Task: estimate the DFT-PBEsol result for Ta2V3Mn (R-3m).
Answer: volume 14 Å³ per atom

Q: What does r2SCAN+D3(BJ) give for 1T-TiTe2 (P-3m1) (+3% shear strain between [1-100] and [11-20]) (remark: without LO-TO splitting)?
A: The highest zone-center phonon frequency is 274 cm⁻¹.

Task: estimate the DFT-HSE06 result for VB2 (vanadium diboride) (R-3m) (-1.6% uniaxial strain along [0001]).
Answer: volume 8 Å³ per atom
Experiment gives unstrained VB2 (P6/mmm) a volume of 7.93 Å³/atom (295 K, diffraction).

Task: estimate the DFT-r2SCAN result for RhNiSb (P4/nmm).
Answer: density of states within about 0.2 eV of the Fermi level 0.159 states/eV per atom, Drude plasma energy (mean over directions) 3.288 eV, Drude plasma energy (in the basal plane) 3.476 eV, Drude plasma energy (along c) 2.874 eV, resistivity times mean free path, ρλ (mean over directions) 31.40 10⁻¹⁶ Ω m² and resistivity times mean free path, ρλ (in the basal plane) 28.37 10⁻¹⁶ Ω m²

Q: What does PBEsol+U give for CuAgB2S4 (I-4) (-1.2% biaxial strain in the (100) plane)?
A: The computed band gap is 1.9 eV.

Q: What does DFT-PBEsol give for NaLuPo2 (R-3m) (+2.4% uniaxial strain along [11-20], other dimensions held)?
A: The energy relative to the unstrained cell is 3.409 meV/atom and the uniaxial stress, positive in tension is 1.385 GPa.

Q: What does DFT-r2SCAN give for Mg3BN3 (P4/mmm) (started as P4/mmm)?
A: The mean electron effective mass is 0.30 electron masses.

Q: What does rev-vdW-DF2 give for GeSiC2 (P-6m2)?
A: The lowest optical phonon at the zone centre (negative if imaginary) is 44.71 cm⁻¹.

Task: estimate the PET-MAD-S 1.6 (machine-learned potential) result for SrNa2SiS3Se (Cm).
Answer: volume 23 Å³ per atom

Task: estimate the DFT-HSE06 result for Cd3Zn2STe4 (Cm) (-2.4% biaxial strain in the (010) plane).
Answer: lowest optical phonon at the zone centre (negative if imaginary) 33.33 cm⁻¹

Task: estimate the DFT-r2SCAN result for In2GaAsSb2 (Imm2) (remark: without LO-TO splitting).
Answer: highest zone-center phonon frequency 223 cm⁻¹

Task: estimate the optPBE-vdW result for Cu2InGa (P4/mmm) (on the lattice of Ir2InGa).
Answer: lowest optical phonon at the zone centre (negative if imaginary) 66.30 cm⁻¹

Task: estimate the r2SCANh result for Cs2AgTlCl2F4 (I4/mmm) (remark: doubtful: the cell and its end members may not have kept one structure).
Answer: energy of mixing from Cs2AgTlF6 and Cs2AgTlCl6 in the Fm-3m structure 53.80 meV/atom

Q: What does DFT-HSE06 give for SnZrI5Cl (P1)?
A: The mean electron effective mass is 0.49 electron masses.

Q: What does DFT-r2SCAN give for In3AlSb4 (R3m)?
A: The lowest optical phonon at the zone centre (negative if imaginary) is 30.36 cm⁻¹, the mean lattice thermal conductivity at 300 K is 11.76 W/(m K), the lattice thermal conductivity across the c axis at 300 K is 13.12 W/(m K) and the mean lattice thermal conductivity at 300 K with a single isotope of each element is 11.85 W/(m K).

Task: estimate the DFT-HSE06 result for spinel cadmium aluminate.
Answer: computed band gap 4.5 eV

Q: What does SevenNet-0 (machine-learned potential) give for Zr3SiO8 (I-42m)?
A: The formation energy is -3.2 eV per atom.

Q: What does GAM give for Zr2Ta2SiGe (Cmcm)?
A: The volume is 18 Å³ per atom.

Task: estimate the DFT-HSE06 result for CsAg2YCl6 (R-3).
Answer: computed smallest direct gap 4.733 eV, shear modulus (Hill average) 4.54 GPa, Young's modulus (Hill average) 12.25 GPa, elastic constant C11 24.36 GPa, elastic constant C12 13.03 GPa and elastic constant C13 7.95 GPa

Task: estimate the DFT-PBEsol result for FrK2F3 (P-3m1) (-1.2% uniaxial strain along [0001]).
Answer: energy relative to the unstrained cell 0.291 meV/atom and uniaxial stress, positive in tension -0.353 GPa

Q: What does DFT-r2SCAN give for Al2Se5 (I4/m) (+2% uniaxial strain along [100], other dimensions held)?
A: The computed band gap is 1.8 eV.

Q: What does DFT-r2SCAN give for Ca2Fe2Ge2C (C2/m)?
A: The volume is 17 Å³ per atom.

Q: What does DFT-r2SCAN give for Nb2MoIn9 (Fmmm)?
A: The mean distance from Nb to its 12 nearest neighbours is 3.086 Å.

Task: estimate the PET-OMat-S+D3(BJ) (machine-learned potential) result for COS (carbonyl sulfide) (R3m).
Answer: volume 21 Å³ per atom